Simulation summary

compound, space group, case, theory, remark, result, lab value
Mg2BiVO6, "Cmcm, No. 63", "selenium dopant on an oxygen site (Se_O) (4-fold site), 1 out of 24", DFT (r2SCAN), -, substitution energy E_sub 4.2 eV, -
BaO6Br2, C2/c, -, DFT (PBEsol), -, calculated largest eigenvalue gap in the neighborhood of the Fermi level 4.231 eV; calculated energy gap between occupied and unoccupied states 4.231 eV, -
L12 TaRh3, -, "vanadium dopant on a tantalum site, 1 out of 8", DFT (r2SCAN), -, density of states N(E) averaged over approximately E_F ± 0.4 eV 0.583 states/eV per atom, -
Ca2NiC2, "P-3m1, No. 164", -, PET-OMat-S (machine-learned potential), -, minimum optical phonon frequency ω_min at the Γ point (imaginary modes negative) 79.83 cm^-1, -
Ac2O3, P-3m1, "neutral O vacancy (4-fold site), 30-atom cell", DFT (r2SCAN), -, mean outward NN displacement Δr around the defect 0.064 Å; largest displacement of a host atom 0.096 Å, -
In4Ga2PAs5, "C2, No. 5", -, HSEsol, -, calculated largest eigenvalue gap in the neighborhood of the Fermi level 0.606 eV; calculated energy gap between occupied and unoccupied states 0.606 eV, -
Ca2GaBi4, I4/mmm, "neutral Bi-on-Ca antisite, 28-atom cell, from the pure elements", r2SCAN+SOC, -, defect formation energy 3.0 eV, -
ordered Hg0.25Zn0.75Se, "P3m1, No. 156", -, PET-OMAD-S (machine-learned potential), -, atomic volume 24 Å3/atom, -
CsZn2BO3Cl2, R32, "N substituting for O, 1 in 12", hybrid DFT (HSE06), doubtful, calculated largest eigenvalue gap in the neighborhood of the Fermi level 3.088 eV, -
orthorhombic calcium titanate, "Pnma, No. 62", "arsenic dopant on an oxygen site (AsO) (5-fold site), 1 out of 24", hybrid DFT (HSE06), doubtful, calculated largest eigenvalue gap in the neighborhood of the Fermi level 1.343 eV, "undoped CaTiO3 (orthorhombic perovskite, Pnma): band gap = 3.5 eV"
Cd2HgTe3(100), "Imm2, No. 44", 9.2 Å slab, hybrid DFT (HSE06), -, calculated E_g 1.8 eV, -
HfZrRuRh(110), "F-43m, No. 216", 9.1 Å slab, optB88-vdW, doubtful: it includes the strain energy of another functional's geometry, surface energy γ 1.9 J/m², -
CaTiIr2Ge(100), "I-4m2, No. 119", 8.1 Å slab, DFT-LDA, -, density of states N(E) averaged over approximately E_F ± 0.2 eV 0.730 states/eV per atom, -
YPdGa, Pnma, "(001) surface, 15.0 Å film", hybrid DFT (HSE06), doubtful: it includes the strain energy of another functional's geometry, surface energy γ 1.5 J/m², -
Pd3Ni4, "R3m, No. 160", -, MEAM (force field), -, minimum optical phonon frequency ω_min at the Γ point (imaginary modes negative) 50.52 cm^-1, -
Hf3TiS7Se, Cm, "neutral S vacancy (site 3 of 7), 36-atom cell", DFT-LDA, -, total magnetization of the cell 0.000 μ_B; largest single-site spin moment (m_max) 0.001 μ_B, -